formula	symmetry	case	method	remark	result	measured
Ge2Pb3Sn	I-4m2, tetragonal	(001) in-plane biaxial strain of -1.5%	DFT-r2SCAN	-	lattice constant a 4.457 Å; lattice constant c 20.30 Å; density 7.293 g/cm³; mean distance to the nearest neighbour 2.757 Å; shortest distance from Ge to its first shell of neighbours 2.693 Å; longest distance from Ge to its first shell of neighbours 2.748 Å	-
CuS3SnY	P21/m, monoclinic	(001) in-plane biaxial strain of -1.5%	DFT-HSE06	-	lattice constant a 3.962 Å; lattice constant b 10.10 Å; lattice constant c 6.767 Å; density 4.687 g/cm³; mean distance to the nearest neighbour 2.463 Å; shortest distance from Sn to its first shell of neighbours 2.682 Å	-
Ag5Mg4Zr	P4/mmm, tetragonal	(110) in-plane biaxial strain of -0.5%	DFT-r2SCAN	-	lattice constant a 3.171 Å; lattice constant c 18.08 Å; density 6.647 g/cm³; mean distance to the nearest neighbour 2.854 Å; shortest distance from Ag to its first shell of neighbours 2.835 Å; longest distance from Ag to its first shell of neighbours 3.519 Å	-
F7K3Mg2	I4/mmm, tetragonal	(001) in-plane biaxial strain of -1%	DFT-r2SCAN	-	lattice constant a 3.920 Å; lattice constant c 21.16 Å; density 3.052 g/cm³; mean distance to the nearest neighbour 2.150 Å; shortest distance from K to its first shell of neighbours 2.633 Å; longest distance from K to its first shell of neighbours 2.797 Å	-
Cs3Cl2Br	P-6m2	-	DFT-PBEsol	-	lattice constant a 4.787 Å; lattice constant c 12.86 Å; density 3.576 g/cm³; mean distance to the nearest neighbour 3.479 Å; shortest distance from Br to its first shell of neighbours 3.564 Å; longest distance from Br to its first shell of neighbours 3.564 Å	-
Fe2Ni3Pd2	C2/m, monoclinic	-	DFT-PBEsol	-	lattice constant a 8.193 Å; lattice constant b 3.597 Å; lattice constant c 5.753 Å; density 9.906 g/cm³; mean distance to the nearest neighbour 2.512 Å; β of the conventional cell 98.09 °	-
CoFeNiPt	Pmmm, orthorhombic	(001) in-plane biaxial strain of -0.5%	DFT-PBEsol	-	lattice constant a 3.565 Å; lattice constant b 3.590 Å; lattice constant c 3.703 Å; density 12.91 g/cm³; mean distance to the nearest neighbour 2.530 Å; shortest distance from Fe to its first shell of neighbours 2.530 Å	-
C3Si5	P-4m2, tetragonal	-	DFT-r2SCAN	-	lattice constant a 3.290 Å; lattice constant c 9.866 Å; density 2.744 g/cm³; mean distance to the nearest neighbour 2.015 Å; shortest distance from Si to its first shell of neighbours 1.913 Å; longest distance from Si to its first shell of neighbours 2.278 Å	-
AlPRb	C2/m, monoclinic	uniaxial strain ε = -0.8% along [010]	DFT-HSE06	-	lattice constant a 10.70 Å; lattice constant b 3.924 Å; lattice constant c 8.467 Å; density 3.071 g/cm³; mean distance to the nearest neighbour 2.688 Å; shortest distance from Rb to its first shell of neighbours 3.193 Å	-
ordered Hf0.75Ti0.25O2	P-4m2, tetragonal	-	DFT-r2SCAN	-	lattice constant a 3.521 Å; lattice constant c 10.33 Å; density 9.227 g/cm³; mean distance to the nearest neighbour 2.013 Å	-
C2Pd2Pt	C2, monoclinic	(010) in-plane biaxial strain of -4.5%	DFT-r2SCAN	-	lattice constant a 9.470 Å; lattice constant b 6.040 Å; lattice constant c 4.953 Å; density 11.74 g/cm³; mean distance to the nearest neighbour 2.021 Å; shortest distance from Pd to its first shell of neighbours 1.981 Å	-
ordered PbS0.5Te0.5	R-3m, rhombohedral	50% unlike-species pairs, R3m ordering	DFT-HSE06	-	lattice constant a 4.407 Å; lattice constant c 43.19 Å; density 7.873 g/cm³; mean distance to the nearest neighbour 3.068 Å	-
Co2Ti	I41/amd, tetragonal	-	DFT-PBEsol	-	lattice constant a 3.517 Å; lattice constant c 22.22 Å; density 8.011 g/cm³; mean distance to the nearest neighbour 2.454 Å	-
Pb2ZnWO6	I4/m	-	DFT-HSE06	-	lattice constant a 5.619 Å; lattice constant c 8.115 Å; density 9.844 g/cm³; mean distance to the nearest neighbour 2.078 Å; shortest distance from W to its first shell of neighbours 1.919 Å; longest distance from W to its first shell of neighbours 1.923 Å	-
Cs2SeCl2Br4	I4/mmm	-	DFT-HSE06	-	lattice constant a 7.645 Å; lattice constant c 11.01 Å; density 3.796 g/cm³; mean distance to the nearest neighbour 2.796 Å	-
Nb2Ru	P-3m1, trigonal	-	DFT-r2SCAN	-	lattice constant a 4.526 Å; lattice constant c 5.533 Å; density 9.708 g/cm³; mean distance to the nearest neighbour 2.750 Å	-
AlAu3	Immm, orthorhombic	-	DFT-r2SCAN	-	lattice constant a 3.560 Å; lattice constant c 8.871 Å; density 15.20 g/cm³; mean distance to the nearest neighbour 2.669 Å	-
BiCoRh2	I4/mmm, tetragonal	parallel spin configuration	DFT-PBEsol	-	lattice constant a 4.021 Å; lattice constant c 7.454 Å; density 13.05 g/cm³; mean distance to the nearest neighbour 2.741 Å	-
Mn4N	Pm-3m, cubic	-	DFT-PBEsol	doubtful	lattice constant a 3.689 Å; density 7.731 g/cm³; mean distance to the nearest neighbour 1.997 Å; shortest distance from Mn to its first shell of neighbours 1.845 Å; longest distance from Mn to its first shell of neighbours 2.609 Å	a = 3.872 Å (ε, cubic perovskite type, 293 K, X-ray diffraction), density 6.76 g/cm³ (X-ray)
GaSbSeTe2	R3m, rhombohedral	-	r2SCAN+D3(BJ)	-	lattice constant a 4.058 Å; lattice constant c 29.58 Å; density 6.209 g/cm³; mean distance to the nearest neighbour 2.835 Å; shortest distance from Sb to its first shell of neighbours 2.942 Å; longest distance from Sb to its first shell of neighbours 2.971 Å	-
Ga2MnO8Sb	Cmmm, orthorhombic	pressurized to 10 GPa	DFT-r2SCAN	-	lattice constant a 6.232 Å; lattice constant b 6.339 Å; lattice constant c 5.931 Å; density 6.295 g/cm³; mean distance to the nearest neighbour 1.879 Å; shortest distance from O to its first shell of neighbours 1.823 Å	-
Cl3KMn	Pm-3m, cubic	pressurized to 1 GPa	DFT-HSE06	-	lattice constant a 4.994 Å; density 2.671 g/cm³; mean distance to the nearest neighbour 2.704 Å; shortest distance from Cl to its first shell of neighbours 2.497 Å; longest distance from Cl to its first shell of neighbours 2.497 Å; change in volume -2.711 %	Cl3KMn (tetragonal perovskite) at ambient pressure: density 2.67 g/cm³ (flotation in toluene)
Gd2CN2O2	P-3m1	-	DFT-PBEsol	-	lattice constant a 3.753 Å; lattice constant c 8.162 Å; density 6.446 g/cm³; mean distance to the nearest neighbour 1.817 Å; shortest distance from C to its first shell of neighbours 1.233 Å; longest distance from C to its first shell of neighbours 1.233 Å	a = 3.781 Å (powder X-ray diffraction)
C10H12N2O8S2	P-1, triclinic	-	r2SCAN+D3(BJ)	-	lattice constant a 6.792 Å; lattice constant b 6.920 Å; lattice constant c 7.887 Å; density 1.700 g/cm³; mean distance to the nearest neighbour 1.184 Å; shortest distance from H to its first shell of neighbours 1.038 Å	-